Simulation summary

Zr$_{5}$Pb$_{3}$Se (space group No. 193), neutral Pb$_{i}$, 36-atom supercell by LDA => average DOS within approximately ±0.4 eV of the Fermi level 0.529 states/eV per atom
Ge$_{2}$MnTe$_{4}$ (space group No. 166), Bi$_{Mn}$, 1 in every 4 substituted by rVV10 => average DOS within approximately ±0.4 eV of the Fermi level 0.417 states/eV per atom, spin polarisation of the electronic states near the Fermi level 28.57 %, net magnetic moment of the simulation cell (spin only) 9.093 μB, largest local spin magnetic moment μ$_{spin}$ 3.418 μB
TiNbMoCo (space group F-43m) by optB88-vdW => average DOS within approximately ±0.4 eV of the Fermi level 0.721 states/eV per atom
HfPd2Cu (space group Pmmn) by HSEsol => average DOS within approximately ±0.4 eV of the Fermi level 0.316 states/eV per atom
Ti$_{2}$ZnSn (space group No. 123) by HSE06 => average DOS within approximately ±0.4 eV of the Fermi level 0.515 states/eV per atom
Ag$_{3}$Sn (space group No. 221), Au$_{Ag}$, 1 in every 24 substituted by OFR2 (remark: doubtful) => average DOS within approximately ±0.4 eV of the Fermi level 0.289 states/eV per atom
dinickel germanide (Ni$_{2}$Ge) (space group No. 189), neutral V$_{Ni}$ (12-fold site), 27-atom supercell by optB88-vdW => average DOS within approximately ±0.4 eV of the Fermi level 0.464 states/eV per atom
Zr3TaWC5 (space group R3m), Hf substituting for Zr (site 3 of 3), 1 in 12 by PBEsol => average DOS within approximately ±0.4 eV of the Fermi level 0.231 states/eV per atom
Ti$_{2}$Pt$_{9}$Zn (space group No. 123), neutral V$_{Pt}$ (site 2 of 4), 24-atom supercell by r2SCAN => average DOS within approximately ±0.4 eV of the Fermi level 0.497 states/eV per atom
Nb3S4 (space group P63/m), Ti substituting for Nb, 1 in 12 by rev-vdW-DF2 => average DOS within approximately ±0.4 eV of the Fermi level 0.414 states/eV per atom
PdZrMoSe$_{6}$ (space group No. 8), neutral B$_{i}$, 27-atom supercell by r2SCAN+rVV10 => average DOS within approximately ±0.4 eV of the Fermi level 0.285 states/eV per atom
Co$_{2}$Pt$_{6}$Ni$_{4}$Al$_{11}$Cd (space group No. 8) by PBEsol (remark: not the ground state) => average DOS within approximately ±0.4 eV of the Fermi level 0.438 states/eV per atom, spin polarisation of the electronic states near the Fermi level -9.46 %, largest local spin magnetic moment μ$_{spin}$ 0.833 μB
Nb$_{5}$PdSe$_{8}$ (space group No. 6), middle pair by GFN1-xTB (tight binding) => average DOS within approximately ±0.4 eV of the Fermi level 1.168 states/eV per atom
YbRu$_{2}$P$_{2}$ (space group No. 139), neutral Ru$_{Yb}$, 25-atom supercell by MS-B86bl => average DOS within approximately ±0.4 eV of the Fermi level 0.394 states/eV per atom
Ce$_{3}$TiSb$_{5}$ (space group No. 193) by r2SCAN => average DOS within approximately ±0.4 eV of the Fermi level 0.719 states/eV per atom, spin polarisation of the electronic states near the Fermi level 56.18 %, largest local spin magnetic moment μ$_{spin}$ 0.968 μB [experiment: ordered moment = 2.15 μB (for Ce, 1.5 K, neutron powder diffraction)]
Nb3Te (space group Pm-3n) by AM05 => average DOS within approximately ±0.4 eV of the Fermi level 0.510 states/eV per atom
Ru2Ir9Ni (space group P4/mmm) by MS-PBEl => average DOS within approximately ±0.4 eV of the Fermi level 0.954 states/eV per atom
Pt$_{4}$Cu$_{2}$InGa (space group No. 139) by HSE06 => average DOS within approximately ±0.4 eV of the Fermi level 0.193 states/eV per atom
SrAuCuGe2 (space group I-4m2), Sn substituting for Ge, 1 in 10 by optB88-vdW => average DOS within approximately ±0.4 eV of the Fermi level 0.326 states/eV per atom
A15 Ti3Ir (space group Pm-3n), Zn substituting for Ti, 16.7% Zn by r2SCAN-L => average DOS within approximately ±0.4 eV of the Fermi level 1.074 states/eV per atom
Mg$_{6}$ZnAl (space group No. 187), Sn$_{Al}$, 1 in every 6 substituted by LDA => average DOS within approximately ±0.4 eV of the Fermi level 0.359 states/eV per atom
Zr2Ti2NbN5 (space group R3m) by PBEsol => average DOS within approximately ±0.4 eV of the Fermi level 0.389 states/eV per atom
PtCu3 (space group Pm-3m), As substituting for Pt, 1 in 8 by r2SCAN => average DOS within approximately ±0.4 eV of the Fermi level 0.328 states/eV per atom
Ca3Ga2Ge4 (space group C2/m) by optPBE-vdW => average DOS within approximately ±0.4 eV of the Fermi level 0.207 states/eV per atom
Mg$_{3}$Hf$_{2}$ (space group No. 166), W$_{Hf}$, 1 in every 14 substituted by PBEsol => average DOS within approximately ±0.4 eV of the Fermi level 0.671 states/eV per atom
RhNi3Se8 (space group P-3m1), neutral Ni interstitial, 36-atom cell by r2SCAN+rVV10 => average DOS within approximately ±0.4 eV of the Fermi level 0.410 states/eV per atom
Hf$_{3}$Nb$_{3}$TiC$_{7}$ (space group No. 8), neutral V$_{C}$ (site 3 of 7), 42-atom supercell by PBEsol => average DOS within approximately ±0.4 eV of the Fermi level 0.218 states/eV per atom
TaRh$_{4}$Al$_{5}$ (space group No. 123), Ge$_{Al}$ (site 1 of 3), 1 in every 20 substituted by r2SCAN+rVV10 => average DOS within approximately ±0.4 eV of the Fermi level 0.341 states/eV per atom
Zr$_{3}$Pd$_{2}$Al (space group No. 123), Y$_{Zr}$ (next to 4 Al, 4 Pd and 4 Zr), 1 in every 12 substituted by vdW-DF3-opt2 => average DOS within approximately ±0.4 eV of the Fermi level 0.921 states/eV per atom
Ir2CoPt (space group P4mm), Al substituting for Co, 1 in 8 by PBEsol => average DOS within approximately ±0.4 eV of the Fermi level 1.145 states/eV per atom, spin polarisation of the electronic states near the Fermi level -12.68 %, net magnetic moment of the simulation cell (spin only) 9.688 μB, largest local spin magnetic moment μ$_{spin}$ 1.511 μB
Ba$_{2}$AuCuAs$_{2}$ (space group No. 187) by rev-vdW-DF2 => average DOS within approximately ±0.4 eV of the Fermi level 0.168 states/eV per atom
Cu2Pd3O8 (space group Imm2) by PBEsol => average DOS within approximately ±0.4 eV of the Fermi level 0.426 states/eV per atom, highest Γ-point phonon frequency of the simulation cell 650.7 1/cm, Hill-averaged Poisson ratio 0.321, v$_{L}$ (polycrystal) 5.195 km s⁻¹, polycrystalline transverse sound velocity 2.668 km s⁻¹, Debye temperature (elastic) 396.7 K